First-principles data

Crystal	Space group	System	Method	Remark	Result	experiment
tetragonal FeIr$_4$Ni$_4$	I4/mmm	-	r²SCAN	-	magnetic moment per atom 0.64 μ_B/atom	-
C4H5N3O2	P1	-1.5% uniaxial strain along [100]	HSE06+D3	-	d$_{max}$ from N to its first coordination shell 1.450 Å	-
trigonal YTiTaO$_6$	P-31c	-	SOGGA11	doubtful	conduction-band effective mass 2.50 m₀	-
C2H14F4O5TeZr	P-1	-	rVV10	-	cell volume per atom 10.0 Å3/atom	-
CS14	R-3m	at 0.5 GPa	DFT-LDA	-	conduction-band effective mass 0.60 m₀	-
monoclinic Ga$_4$Se$_3$S	Cm	Cm order with 50% unlike pairs	DFT-LDA	-	calculated band-gap energy 1.02 eV	-
monoclinic Mo$_3$S$_4$Se$_2$	Cm	-	GFN1-xTB (tight binding)	doubtful: it relaxed to a cell whose proportions differ from the given one's by over 8%	calculated direct band gap 1.348 eV	-
γ-Ni$_2$SiO$_4$	-	-1.5% uniaxial strain along [111]	rigid-ion Morse (force field)	-	cell volume per atom 9.4 Å3/atom	unstrained Ni2SiO4 (Fd-3m): volume 9.30 Å³/atom (293 K, diffraction)
CaPtSb2	P4/nmm	on the lattice of CaNiSb2	BLYP	-	DOS near E$_F$ (about ±0.2 eV) 0.461 states/eV per atom	-
trigonal Rb$_2$KNb$_3$O$_9$	P3m1	-	GGA-PBEsol	-	absorption edge at α = 10 μm⁻¹ 3.212 eV; reflectivity at 589 nm 19.82 %; n at 589 nm 2.605; k at 589 nm 0.000; n at 193 nm 1.577; k at 193 nm 0.300	-
Cu2MgSnSTe3	Cm	on the lattice of Cu2CdSnSTe3	r²SCAN	-	calculated direct band gap 0.364 eV	-
Nb5MnIr4	P4/mmm	-	BEEF-vdW	doubtful: it includes the strain energy of another functional's geometry	formation enthalpy -0.41 eV atom⁻¹	-